Relaxed structures from a DFT study of interstitial Ru in As2Se3 (P21/c)

They can include metastable forms and reference structures, such as a clean host or a free molecule. Learned potentials proposed many of the starting structures, and made any amorphous part.

A periodic cell (As24RuSe36, charge -4), relaxed in r2SCAN+rVV10 with forces of up to 0.18 eV/Å left:
61
Lattice="0 9.9959 0 0.1042 0 12.0943 12.9675 0 0.0064" pbc="T T T"
As 4.108 6.807 0.042
As 8.132 6.827 0.176
Se 8.824 8.772 1.344
Se 4.401 8.867 1.268
Se 2.07 2.046 1.427
Ru 0.46 5.458 1.439
Se 12.896 8.987 1.423
Se 6.291 2.057 1.501
Se 10.659 2.074 1.492
Se 2.933 5.406 1.585
Se 10.897 5.589 1.905
Se 6.547 5.939 1.872
As 1.169 7.375 2.811
As 10.421 7.764 2.89
As 5.932 8.037 2.919
As 0.555 3.292 2.997
As 4.814 3.004 3.215
As 9.39 3.157 3.268
Se 4.206 0.875 4.189
Se 8.675 1.003 4.235
Se 0.148 0.57 4.621
Se 8.817 6.917 4.58
Se 4.466 7.02 4.572
Se 2.088 3.869 4.774
Se 12.821 6.846 4.837
Se 11.074 3.712 4.876
Se 6.386 3.816 4.886
As 2.605 1.751 5.833
As 7.122 1.786 5.921
As 11.539 1.612 6.028
As 10.233 8.15 6.131
As 5.884 8.197 6.209
As 1.253 8.32 6.17
Se 10.654 6.128 7.346
Se 2.052 6.197 7.328
Se 4.188 2.953 7.429
Se 6.499 6.238 7.357
Se 8.524 3.022 7.514
Se 12.876 2.986 7.612
Se 8.638 9.198 7.731
Se 4.238 9.095 7.804
Se 12.808 9.044 8.009
As 3.731 6.917 8.799
As 8.353 7.17 8.976
As 12.151 6.958 9.109
As 2.841 1.964 9.174
As 7.137 2.028 9.264
As 11.465 2.021 9.351
Se 2.413 4.122 10.169
Se 6.539 4.121 10.279
Se 10.827 4.167 10.315
Se 10.582 8.011 10.528
Se 6.879 8.129 10.693
Se 4.452 1.106 10.79
Se 2.537 7.957 10.792
Se 8.685 1.235 10.965
Se 12.984 1.37 11.055
As 4.928 3.167 11.936
As 9.33 3.3 12.016
As 0.189 7.16 11.972
As 0.952 3.506 12.069

A periodic cell (As24RuSe36, charge -3, net moment 1 μB), relaxed in r2SCAN+rVV10 with forces of up to 0.23 eV/Å left:
61
Lattice="0 9.9959 0 0.1042 0 12.0943 12.9675 0 0.0064" pbc="T T T"
As 4.048 6.829 0.041
As 8.104 6.796 0.154
Se 8.822 8.75 1.302
Se 4.333 8.868 1.294
Ru 0.353 5.432 1.449
Se 12.938 8.964 1.399
Se 2.008 2.039 1.469
Se 6.304 2.045 1.499
Se 10.625 2.034 1.5
Se 2.847 5.412 1.556
Se 10.84 5.571 1.934
Se 6.52 5.939 1.851
As 1.164 7.328 2.816
As 10.389 7.766 2.889
As 5.936 8.051 2.886
As 0.591 3.32 3.053
As 4.845 3.013 3.213
As 9.321 3.116 3.25
Se 4.226 0.903 4.217
Se 8.646 0.964 4.235
Se 0.098 0.735 4.454
Se 4.528 7.038 4.598
Se 8.807 6.951 4.599
Se 2.147 3.916 4.804
Se 10.979 3.743 4.863
Se 6.407 3.81 4.893
Se 12.819 6.873 4.869
As 2.636 1.803 5.856
As 7.111 1.766 5.927
As 11.522 1.648 5.978
As 5.977 8.219 6.183
As 10.229 8.174 6.163
As 1.312 8.291 6.179
Se 2.154 6.245 7.279
Se 6.593 6.221 7.318
Se 10.646 6.137 7.358
Se 4.152 2.974 7.49
Se 8.53 2.99 7.516
Se 12.864 2.992 7.586
Se 4.389 9.121 7.811
Se 8.685 9.174 7.834
Se 12.848 9.053 7.994
As 3.818 6.984 8.808
As 12.224 6.939 9.036
As 8.268 7.101 8.962
As 2.787 1.961 9.225
As 7.139 1.998 9.26
As 11.466 2.001 9.322
Se 2.338 4.117 10.219
Se 6.545 4.095 10.272
Se 10.834 4.136 10.291
Se 10.789 7.934 10.649
Se 2.587 8.014 10.683
Se 6.844 8.112 10.693
Se 4.405 1.137 10.844
Se 8.694 1.218 10.952
Se 12.969 1.331 11.047
As 4.96 3.193 11.95
As 9.335 3.28 12.006
As 0.113 7.134 11.968
As 0.858 3.469 12.071

A periodic cell (As24RuSe36, charge -3, net moment 1 μB), relaxed in r2SCAN+rVV10 with forces of up to 0.13 eV/Å left:
61
Lattice="0 9.9959 0 0.1042 0 12.0943 12.9675 0 0.0064" pbc="T T T"
As 12.425 6.869 0.138
As 8.743 3.049 0.157
As 3.837 6.716 0.157
Se 4.487 8.739 1.225
Se 0.172 8.917 1.191
Se 8.77 8.928 1.213
Se 6.094 1.855 1.533
Se 1.926 2.087 1.478
Se 10.79 2.24 1.458
Se 10.956 6.024 1.84
Se 6.441 5.659 1.852
Se 2.228 5.927 1.853
As 6.096 7.809 2.837
As 10.281 8.209 2.793
As 1.717 8.062 2.853
As 9.306 3.119 3.14
As 4.803 3.001 3.239
As 0.514 3.063 3.214
Se 8.688 0.974 4.131
Se 12.934 0.947 4.249
Se 4.213 0.862 4.277
Se 8.944 7.078 4.549
Se 4.624 6.987 4.626
Se 0.28 7.096 4.578
Se 2.132 3.823 4.878
Se 6.412 3.753 4.857
Se 10.806 3.899 4.894
As 7.168 1.676 5.873
As 2.711 1.756 5.947
As 11.415 1.838 5.952
As 10.24 8.427 6.142
As 6.138 8.162 6.237
As 1.708 8.289 6.19
Se 10.917 6.373 7.24
Se 6.653 6.053 7.274
Se 2.313 6.229 7.254
Se 4.166 2.951 7.533
Se 8.442 2.991 7.503
Se 12.856 3.083 7.483
Se 8.659 9.234 7.693
Se 0.205 9.23 7.849
Se 4.567 9.063 7.904
As 3.943 6.96 8.903
As 12.5 7.094 8.898
As 8.192 6.701 9.043
As 7.142 1.749 9.167
As 2.719 2.012 9.258
As 11.342 2.429 9.287
Se 6.479 3.952 10.126
Se 11.196 4.658 10.2
Se 2.229 4.154 10.255
Ru 8.752 4.692 10.559
Se 2.551 7.974 10.635
Se 11.13 8.132 10.639
Se 6.765 7.815 10.657
Se 8.638 1.026 10.887
Se 4.268 1.152 10.909
Se 12.874 1.39 10.889
As 4.965 3.164 12.001
As 0.642 3.377 11.981
As 8.252 6.393 12.079

A periodic cell (As24RuSe36), relaxed in r2SCAN+rVV10 with forces of up to 0.17 eV/Å left:
61
Lattice="0 9.9959 0 0.1042 0 12.0943 12.9675 0 0.0064" pbc="T T T"
As 7.999 6.715 0.211
As 3.701 6.787 0.229
As 12.225 6.735 0.284
Se 12.941 8.842 1.191
Se 4.353 8.863 1.244
Se 8.473 8.872 1.189
Se 2.021 2.121 1.422
Se 6.462 2.094 1.351
Se 10.795 2.303 1.38
Se 6.493 5.873 1.922
Se 2.14 5.979 1.923
Se 10.653 6.061 2.019
As 10.162 8.374 2.804
As 1.518 8.112 2.891
As 5.802 7.992 2.992
As 9.145 3.115 3.056
As 0.663 3.092 3.189
As 5.172 3.088 3.182
Se 8.886 0.811 3.765
Se 4.675 0.853 4.088
Se 12.953 0.968 4.098
Se 4.298 6.863 4.583
Se 0.109 7.1 4.623
Se 8.604 7.74 4.715
Ru 6.85 9.669 4.686
Se 2.35 3.71 4.823
Se 10.693 3.814 4.803
Se 6.759 3.615 4.889
As 11.402 1.761 5.811
As 2.983 1.687 5.887
As 5.637 8.198 6.13
As 6.858 1.523 6.222
As 1.541 8.267 6.239
As 10.282 8.496 6.411
Se 6.577 6.258 7.18
Se 10.811 6.286 7.194
Se 2.193 6.195 7.259
Se 12.866 2.951 7.39
Se 8.654 2.736 7.476
Se 4.209 2.991 7.519
Se 0.077 9.074 8.023
Se 4.357 9.087 7.971
Se 8.724 9.126 8.144
As 3.767 6.941 8.95
As 12.384 6.928 8.946
As 8.088 6.943 8.955
As 2.792 1.986 9.238
As 11.49 1.98 9.17
As 7.275 1.887 9.279
Se 6.603 4.062 10.116
Se 10.977 4.148 10.092
Se 2.241 4.13 10.181
Se 6.672 7.928 10.677
Se 10.996 7.94 10.695
Se 2.38 7.961 10.685
Se 0.113 1.236 10.856
Se 4.369 1.245 10.924
Se 8.881 1.284 10.971
As 0.692 3.306 11.899
As 5.114 3.316 11.888
As 9.465 3.418 11.87

A periodic cell (As24RuSe36, charge -2), relaxed in r2SCAN+rVV10:
61
Lattice="0 9.9959 0 0.1042 0 12.0943 12.9675 0 0.0064" pbc="T T T"
As 8.171 6.881 0.137
As 3.675 6.676 0.17
As 12.718 6.963 0.346
Se 2.482 2.147 1.112
Se 4.22 8.853 1.177
Se 8.842 8.919 1.189
Se 0.23 9.149 1.212
Se 6.19 2.166 1.414
Se 10.476 2.206 1.409
Se 6.634 6.061 1.847
Se 2.222 5.913 1.886
Se 11.026 6.033 1.916
Ru 2.337 9.856 2.434
As 6.055 8.187 2.794
As 10.453 8.155 2.895
As 0.628 1.593 3.119
As 4.657 3.076 3.091
As 9.225 3.243 3.198
As 2.146 7.864 3.608
Se 4.104 0.798 3.973
Se 8.591 1.108 4.162
Se 1.655 3.31 4.572
Se 4.839 7.12 4.583
Se 8.96 7.189 4.588
Se 11.04 3.879 4.65
Se 12.887 6.981 4.668
Se 6.155 3.803 4.834
Se 12.398 0.39 4.881
As 2.62 1.579 5.839
As 7.084 1.856 5.891
As 11.119 1.965 6.097
As 1.389 8.159 6.187
As 10.462 8.168 6.277
As 6.126 8.386 6.273
Se 2.269 6.108 7.125
Se 6.744 6.293 7.218
Se 4.024 2.894 7.338
Se 8.417 3.193 7.413
Se 10.765 6.091 7.429
Se 12.785 3.023 7.566
Se 4.392 9.057 7.869
Se 8.838 9.173 7.952
Se 13.002 8.931 8.091
As 3.82 6.893 8.812
As 8.256 7.083 8.968
As 7.005 2.111 9.144
As 12.443 6.815 9.06
As 2.772 1.863 9.152
As 11.361 2.115 9.299
Se 2.18 4.013 10.087
Se 6.462 4.211 10.13
Se 10.816 4.213 10.363
Se 4.58 1.174 10.634
Se 2.418 7.89 10.569
Se 6.754 8.017 10.678
Se 11.189 7.938 10.795
Se 12.894 1.195 10.929
Se 8.556 1.317 10.854
As 4.849 3.244 11.819
As 9.141 3.373 11.922
As 0.812 3.195 11.961

A periodic cell (As24RuSe36, charge -1, net moment 1 μB), relaxed in r2SCAN+rVV10 with forces of up to 0.12 eV/Å left:
61
Lattice="0 9.9959 0 0.1042 0 12.0943 12.9675 0 0.0064" pbc="T T T"
As 8.05 6.747 0.135
As 12.307 6.714 0.089
As 3.767 6.778 0.123
Se 12.965 8.78 1.129
Se 4.366 8.815 1.194
Se 8.721 8.77 1.22
Se 1.915 1.953 1.461
Se 6.312 1.951 1.479
Se 10.624 2.001 1.5
Se 10.867 5.849 1.838
Se 2.217 5.91 1.82
Se 6.411 5.895 1.773
As 1.591 8.031 2.787
As 5.955 7.994 2.867
As 10.192 7.91 2.969
As 4.916 2.988 3.196
As 0.545 3.06 3.153
As 9.216 3.134 3.153
Se 4.318 0.882 4.239
Se 12.821 0.993 4.2
Se 8.766 1.02 4.266
Se 8.64 6.852 4.463
Se 0.175 7.024 4.546
Se 4.508 7.047 4.596
Se 10.798 4.07 4.718
Se 2.139 3.813 4.813
Se 6.45 3.82 4.827
As 2.764 1.767 5.892
As 11.364 2.024 5.874
As 7.21 1.781 5.967
As 1.528 8.245 6.146
As 5.962 8.263 6.19
As 10.623 9.08 6.226
Ru 9.077 7.371 6.845
Se 10.988 5.88 7.246
Se 2.221 6.227 7.218
Se 6.783 6.164 7.184
Se 4.161 2.991 7.497
Se 12.922 2.989 7.517
Se 8.497 3.174 7.534
Se 8.899 9.702 7.703
Se 12.755 8.995 7.81
Se 4.453 9.08 7.908
As 12.407 6.795 8.893
As 3.817 6.973 8.889
As 8.371 6.561 9.028
As 2.791 1.943 9.222
As 11.425 2.023 9.187
As 7.152 2.06 9.255
Se 2.19 4.039 10.258
Se 6.484 4.104 10.345
Se 10.868 4.096 10.307
Se 6.958 7.961 10.501
Se 10.972 7.879 10.553
Se 2.426 7.96 10.601
Se 12.956 1.146 10.85
Se 4.372 1.134 10.864
Se 8.709 1.204 10.896
As 0.635 3.17 11.94
As 4.977 3.154 12.001
As 9.351 3.235 12

A periodic cell (As24RuSe36), relaxed in r2SCAN+rVV10:
61
Lattice="0 9.9959 0 0.1042 0 12.0943 12.9675 0 0.0064" pbc="T T T"
As 8.231 6.886 0.108
As 12.501 6.74 0.164
Ru 3.105 4.502 0.614
Se 4.164 8.45 1.186
Se 0.302 8.762 1.174
Se 8.866 8.921 1.185
Se 10.513 2.109 1.511
Se 1.858 2.164 1.461
Se 6.238 2.039 1.565
Se 6.74 5.98 1.815
Se 10.922 5.97 1.859
Se 1.858 5.581 2.278
As 5.94 8.051 2.759
As 10.427 8.109 2.848
As 1.794 7.938 2.892
As 4.756 3.066 3.245
As 9.135 3.147 3.247
As 0.42 3.051 3.306
Se 4.226 0.915 4.241
Se 12.866 0.87 4.235
Se 8.521 1.011 4.198
Se 4.714 7.005 4.58
Se 0.183 7.14 4.643
Se 9.014 7.115 4.567
Se 2.055 3.745 4.938
Se 10.725 3.85 4.924
Se 6.305 3.884 4.925
As 7.012 1.819 5.929
As 11.345 1.75 5.921
As 2.703 1.681 5.989
As 6.126 8.267 6.132
As 1.673 8.272 6.174
As 10.453 8.289 6.182
Se 2.36 6.195 7.14
Se 6.863 6.244 7.199
Se 11.029 6.23 7.262
Se 8.43 3.02 7.545
Se 12.748 2.919 7.564
Se 4.07 2.959 7.592
Se 4.579 9.094 7.807
Se 8.935 9.18 7.882
Se 0.236 9.105 7.963
As 3.992 6.946 8.758
As 12.638 6.969 8.92
As 8.371 7.076 8.904
As 11.277 1.933 9.25
As 7.023 1.995 9.255
As 2.729 1.935 9.354
Se 10.776 4.09 10.234
Se 6.412 4.119 10.252
Se 2.639 7.78 10.544
Se 2.162 4.138 10.565
Se 6.962 8.116 10.58
Se 11.241 7.98 10.653
Se 4.261 1.062 10.926
Se 12.819 1.127 10.944
Se 8.572 1.245 10.962
As 4.293 6.438 11.877
As 4.99 3.121 11.979
As 0.361 3.21 11.984
As 9.233 3.32 11.968

A periodic cell (As24RuSe36, charge +3, net moment 1 μB), relaxed in HSE06:
61
Lattice="0 9.9959 0 0.1042 0 12.0943 12.9675 0 0.0064" pbc="T T T"
Ru 2.169 0.013 0.012
As 3.71 6.65 0.117
As 12.495 6.851 0.148
As 7.988 6.825 0.188
Se 4.158 8.826 1.023
Se 8.636 8.849 1.238
Se 0.334 8.866 1.314
Se 2.111 2.077 1.442
Se 6.22 2.001 1.461
Se 10.616 1.992 1.494
Se 6.292 6.102 1.814
Se 2.298 5.824 1.893
Se 11.017 6.093 1.88
As 5.859 8.141 2.92
As 10.235 8.141 2.88
As 1.833 7.892 3.014
As 0.445 2.886 3.228
As 4.889 3.037 3.217
As 9.274 3.04 3.216
Se 12.945 0.767 4.226
Se 4.282 0.945 4.22
Se 8.667 0.961 4.234
Se 4.59 7.086 4.638
Se 8.893 7.076 4.578
Se 0.328 7.015 4.658
Se 1.992 3.76 4.836
Se 6.478 3.825 4.84
Se 10.94 3.751 4.827
As 2.725 1.746 5.882
As 11.427 1.671 5.893
As 7.119 1.797 5.902
As 10.286 8.219 6.225
As 1.711 8.27 6.241
As 5.978 8.345 6.236
Se 10.924 6.192 7.291
Se 2.444 6.256 7.286
Se 6.463 6.266 7.304
Se 8.512 2.94 7.548
Se 12.816 2.927 7.491
Se 4.107 3 7.467
Se 0.152 9.068 7.903
Se 8.737 9.051 7.894
Se 4.462 9.248 7.903
As 8.129 6.974 8.916
As 12.515 6.976 8.914
As 3.991 7.131 8.896
As 2.603 2.123 9.112
As 7.17 1.873 9.245
As 11.549 1.869 9.211
Se 2.139 4.194 10.228
Se 6.387 3.914 10.255
Se 11.111 3.91 10.317
Se 6.788 8.023 10.639
Se 2.324 7.936 10.684
Se 11.185 8.014 10.668
Se 4.11 1.153 10.806
Se 8.767 1.169 10.892
Se 0.274 1.189 11.101
As 9.417 3.191 11.944
As 4.904 3.168 11.988
As 0.73 3.364 12.005

A periodic cell (As24RuSe36, charge +2), relaxed in HSE06 with forces of up to 0.10 eV/Å left:
61
Lattice="0 9.9959 0 0.1042 0 12.0943 12.9675 0 0.0064" pbc="T T T"
Ru 2.164 9.994 0.003
As 3.731 6.639 0.106
As 12.522 6.831 0.136
As 8.022 6.798 0.185
Se 4.262 8.824 0.934
Se 8.691 8.831 1.212
Se 0.328 8.869 1.275
Se 2.081 2.049 1.422
Se 6.194 2.008 1.464
Se 10.571 2.006 1.497
Se 6.344 6.12 1.82
Se 2.317 5.853 1.889
Se 11.049 6.068 1.872
As 10.273 8.116 2.869
As 5.792 8.198 2.85
As 1.815 7.937 2.966
As 0.45 2.859 3.205
As 4.855 3.043 3.21
As 9.238 3.045 3.23
Se 12.919 0.759 4.224
Se 4.262 0.946 4.209
Se 8.616 0.961 4.227
Se 0.347 7.017 4.628
Se 4.571 7.107 4.605
Se 8.925 7.056 4.564
Se 1.979 3.743 4.83
Se 10.907 3.747 4.837
Se 6.429 3.826 4.848
As 2.707 1.732 5.88
As 11.414 1.675 5.904
As 7.078 1.795 5.903
As 10.32 8.195 6.205
As 1.724 8.256 6.223
As 5.984 8.316 6.204
Se 2.452 6.246 7.274
Se 6.491 6.245 7.273
Se 10.967 6.165 7.262
Se 8.474 2.933 7.544
Se 12.828 2.882 7.503
Se 4.084 2.971 7.476
Se 0.169 9.041 7.894
Se 8.781 9.025 7.882
Se 4.479 9.228 7.886
As 8.16 6.943 8.883
As 12.543 6.946 8.901
As 3.98 7.13 8.9
As 2.615 2.052 9.138
As 7.125 1.871 9.237
As 11.606 1.792 9.258
Se 6.348 3.913 10.243
Se 2.111 4.135 10.215
Se 11.053 3.868 10.291
Se 6.826 7.983 10.616
Se 11.202 7.979 10.646
Se 2.347 7.938 10.684
Se 4.106 1.12 10.827
Se 8.706 1.164 10.897
Se 0.168 1.166 11.169
As 9.376 3.192 11.928
As 4.871 3.158 11.979
As 0.699 3.35 12

A periodic cell (As24RuSe36, charge +1, net moment 1 μB), relaxed in HSE06 with forces of up to 0.11 eV/Å left:
61
Lattice="0 9.9959 0 0.1042 0 12.0943 12.9675 0 0.0064" pbc="T T T"
Ru 2.163 9.993 0.004
As 12.538 6.843 0.139
As 3.795 6.67 0.179
As 8.079 6.762 0.188
Se 4.317 8.812 1.093
Se 8.721 8.81 1.206
Se 0.314 8.902 1.254
Se 2.025 2.07 1.365
Se 6.192 2.003 1.459
Se 10.562 2.037 1.465
Se 2.306 5.883 1.905
Se 6.486 6.008 1.856
Se 11.063 6.075 1.874
As 5.931 8.098 2.886
As 10.299 8.121 2.879
As 1.807 7.981 2.956
As 0.469 2.885 3.18
As 4.848 3.034 3.197
As 9.21 3.05 3.201
Se 12.912 0.8 4.213
Se 4.253 0.935 4.19
Se 8.606 0.961 4.206
Se 0.34 7.034 4.623
Se 4.598 7.065 4.608
Se 8.959 7.055 4.58
Se 2.005 3.745 4.818
Se 6.416 3.812 4.848
Se 10.85 3.769 4.824
As 2.717 1.733 5.877
As 11.409 1.72 5.9
As 7.062 1.774 5.889
As 10.336 8.216 6.22
As 1.713 8.257 6.226
As 5.988 8.269 6.209
Se 2.426 6.246 7.286
Se 6.547 6.221 7.287
Se 10.981 6.178 7.262
Se 8.439 2.934 7.53
Se 12.799 2.924 7.502
Se 4.09 2.955 7.48
Se 8.791 9.025 7.903
Se 0.176 9.052 7.914
Se 4.486 9.188 7.897
As 8.188 6.938 8.91
As 12.551 6.954 8.914
As 3.962 7.103 8.925
As 2.623 2.009 9.148
As 7.1 1.867 9.231
As 11.467 1.89 9.223
Se 6.335 3.911 10.238
Se 2.125 4.107 10.198
Se 10.912 3.98 10.254
Se 6.836 7.951 10.646
Se 2.405 7.918 10.74
Se 11.206 7.985 10.651
Se 4.117 1.087 10.85
Se 8.677 1.179 10.904
Se 0.113 1.177 11.011
As 9.319 3.227 11.923
As 0.636 3.318 11.924
As 4.858 3.146 11.973

A periodic cell (As24RuSe36), relaxed in HSE06 with forces of up to 0.11 eV/Å left:
61
Lattice="0 9.9959 0 0.1042 0 12.0943 12.9675 0 0.0064" pbc="T T T"
As 12.558 6.895 0.11
As 3.853 6.733 0.169
Ru 7.416 4.486 0.618
Se 8.467 8.411 1.167
Se 4.626 8.736 1.181
Se 0.211 8.914 1.189
Se 1.856 2.135 1.503
Se 6.171 2.21 1.47
Se 10.541 2.073 1.573
Se 11.061 6.001 1.795
Se 2.273 5.996 1.851
Se 6.159 5.563 2.268
As 10.241 8.047 2.733
As 1.778 8.119 2.835
As 6.099 7.892 2.892
As 0.504 3.157 3.249
As 4.753 3.068 3.315
As 9.086 3.074 3.265
Se 4.237 0.901 4.238
Se 12.847 1.042 4.205
Se 8.559 0.946 4.264
Se 9.064 7.024 4.579
Se 0.391 7.142 4.562
Se 4.506 7.159 4.644
Se 6.391 3.742 4.935
Se 2.087 3.841 4.922
Se 10.638 3.873 4.928
As 2.699 1.751 5.904
As 11.341 1.825 5.93
As 7.027 1.697 5.99
As 10.453 8.268 6.14
As 1.811 8.29 6.182
As 5.982 8.277 6.179
Se 6.673 6.214 7.131
Se 11.187 6.259 7.199
Se 2.386 6.247 7.258
Se 4.079 2.893 7.555
Se 8.383 2.95 7.602
Se 12.729 3.001 7.565
Se 8.892 9.063 7.8
Se 0.295 9.159 7.87
Se 4.547 9.083 7.961
As 8.308 6.933 8.74
As 3.989 6.963 8.912
As 12.696 7.074 8.893
As 2.64 1.925 9.254
As 11.346 1.986 9.278
As 7.06 1.974 9.383
Se 2.13 4.063 10.228
Se 10.714 4.089 10.276
Se 6.976 7.726 10.546
Se 6.491 4.126 10.571
Se 2.617 7.96 10.648
Se 11.311 8.099 10.577
Se 4.186 1.148 10.941
Se 8.591 1.08 10.942
Se 12.899 1.248 10.965
As 8.616 6.423 11.867
As 9.299 3.117 11.983
As 4.699 3.222 11.979
As 0.594 3.312 11.951

A periodic cell (As24RuSe36, charge -1, net moment 1 μB), relaxed in HSE06:
61
Lattice="0 9.9959 0 0.1042 0 12.0943 12.9675 0 0.0064" pbc="T T T"
As 3.826 6.353 0.207
As 8.254 6.748 0.152
Ru 1.608 7.454 0.568
Se 4.462 8.508 1.102
Se 8.871 8.806 1.163
Se 0.088 9.195 1.3
Se 6.223 1.962 1.502
Se 1.938 2.056 1.511
Se 10.546 2.091 1.495
Se 11.072 5.966 1.802
Se 2.44 5.62 1.937
Se 6.823 5.896 1.911
As 6.059 7.979 2.829
As 10.458 8.058 2.813
As 1.589 8.361 2.875
As 4.846 2.999 3.211
As 0.561 3.085 3.223
As 9.143 3.08 3.21
Se 4.246 0.913 4.222
Se 8.591 0.965 4.202
Se 12.85 1.014 4.258
Se 0.266 7.049 4.463
Se 8.972 7.078 4.502
Se 4.654 7.019 4.564
Se 2.12 3.796 4.912
Se 6.384 3.792 4.887
Se 10.68 3.894 4.869
As 2.736 1.735 5.932
As 7.06 1.748 5.904
As 11.344 1.866 5.935
As 1.626 8.236 6.081
As 5.985 8.194 6.23
As 10.345 8.225 6.166
Se 11.005 6.219 7.23
Se 2.299 6.259 7.221
Se 6.586 6.177 7.316
Se 8.412 2.933 7.546
Se 4.117 2.906 7.56
Se 12.748 3.02 7.556
Se 13.019 9.154 7.694
Se 8.804 9.034 7.874
Se 4.431 9.124 7.858
As 12.618 7.094 8.848
As 8.256 6.933 8.886
As 3.626 7.18 9.037
As 2.728 1.882 9.275
As 7.052 1.889 9.263
As 11.379 1.961 9.254
Se 10.731 4.041 10.245
Se 2.194 4.008 10.264
Se 6.441 3.976 10.264
Se 2.01 8.388 10.364
Se 6.891 7.87 10.651
Se 11.28 7.967 10.651
Se 4.269 1.075 10.944
Se 8.626 1.151 10.93
Se 12.918 1.209 10.932
As 4.935 3.125 11.964
As 0.672 3.244 11.979
As 9.234 3.216 11.952
As 12.657 6.434 12.012

A periodic cell (As24RuSe36, charge -2), relaxed in HSE06 with forces of up to 0.10 eV/Å left:
61
Lattice="0 9.9959 0 0.1042 0 12.0943 12.9675 0 0.0064" pbc="T T T"
As 3.72 6.278 0.192
As 8.296 6.761 0.181
Ru 1.624 7.53 0.6
Se 4.404 8.446 1.044
Se 8.949 8.818 1.162
Se 12.822 9.194 1.335
Se 1.979 1.996 1.509
Se 6.224 1.963 1.505
Se 10.55 2.109 1.498
Se 11.13 5.95 1.796
Se 6.838 5.893 1.913
Se 2.433 5.647 2.019
As 6.024 7.973 2.785
As 10.617 8.07 2.751
As 1.452 8.408 2.839
As 4.84 2.998 3.212
As 0.626 3.086 3.199
As 9.143 3.106 3.21
Se 4.257 0.904 4.223
Se 8.601 0.983 4.198
Se 12.858 1.037 4.268
Se 0.252 7.021 4.461
Se 8.877 7.095 4.517
Se 4.65 7.032 4.555
Se 2.164 3.804 4.906
Se 6.379 3.793 4.888
Se 10.675 3.924 4.865
As 2.738 1.729 5.926
As 7.065 1.748 5.9
As 11.364 1.9 5.933
As 1.611 8.24 6.054
As 10.264 8.203 6.119
As 6.017 8.177 6.221
Se 10.962 6.226 7.232
Se 2.337 6.295 7.22
Se 6.526 6.174 7.372
Se 8.411 2.932 7.545
Se 4.116 2.895 7.563
Se 12.77 3.041 7.56
Se 13.015 9.152 7.674
Se 4.446 9.153 7.832
Se 8.775 9.027 7.889
As 12.613 7.084 8.815
As 8.239 6.933 8.9
As 3.626 7.244 9.059
As 11.401 1.966 9.249
As 2.729 1.851 9.273
As 7.056 1.888 9.265
Se 10.745 4.043 10.246
Se 2.201 3.981 10.27
Se 6.436 3.971 10.272
Se 1.996 8.447 10.368
Se 6.909 7.864 10.693
Se 11.334 7.878 10.674
Se 4.274 1.063 10.943
Se 8.63 1.154 10.932
Se 12.91 1.194 10.933
As 9.242 3.224 11.945
As 4.925 3.117 11.971
As 0.702 3.217 12.004
As 12.803 6.373 12.029

A periodic cell (As24RuSe36, charge -3, net moment 1 μB), relaxed in HSE06:
61
Lattice="0 9.9959 0 0.1042 0 12.0943 12.9675 0 0.0064" pbc="T T T"
As 8.121 6.76 0.157
Se 8.858 8.69 1.313
Se 4.299 8.83 1.282
Se 2.796 5.403 1.425
Se 1.986 2.097 1.475
Se 6.242 2.068 1.491
Se 10.61 2.071 1.517
Ru 0.311 5.425 1.475
Se 12.909 8.977 1.506
Se 6.518 5.965 1.818
Se 10.808 5.566 1.949
As 1.112 7.282 2.842
As 5.944 8.064 2.833
As 10.399 7.725 2.926
As 0.571 3.4 3.031
As 4.832 3.044 3.218
As 9.313 3.126 3.272
Se 4.197 0.954 4.204
Se 8.646 0.972 4.232
Se 0.085 0.73 4.508
Se 4.614 7.061 4.585
Se 8.833 6.97 4.657
Se 2.137 3.953 4.79
Se 10.934 3.736 4.905
Se 6.408 3.791 4.894
Se 12.802 6.882 4.89
As 2.596 1.846 5.822
As 7.109 1.75 5.907
As 11.504 1.646 5.987
As 6.061 8.224 6.144
As 10.257 8.177 6.208
As 1.304 8.302 6.161
Se 2.193 6.294 7.235
Se 6.66 6.225 7.292
Se 10.722 6.155 7.397
Se 8.499 2.925 7.533
Se 4.109 2.962 7.484
Se 12.824 2.973 7.605
Se 4.483 9.119 7.75
Se 8.732 9.126 7.895
Se 12.864 9.054 7.986
As 3.877 7.023 8.75
As 12.328 6.944 9.017
As 8.234 7.055 8.96
As 2.76 1.951 9.212
As 7.14 1.948 9.285
As 11.457 1.999 9.342
Se 2.313 4.083 10.212
Se 6.533 4.041 10.265
Se 10.804 4.106 10.297
Se 2.627 8.03 10.558
Se 10.944 7.873 10.733
Se 6.876 8.072 10.696
Se 4.351 1.136 10.841
Se 8.697 1.212 10.977
Se 12.967 1.38 11.084
As 4.935 3.186 11.919
As 9.322 3.273 12.02
As 13.024 7.217 12.026
As 0.847 3.473 12.059
As 4.104 6.844 12.066
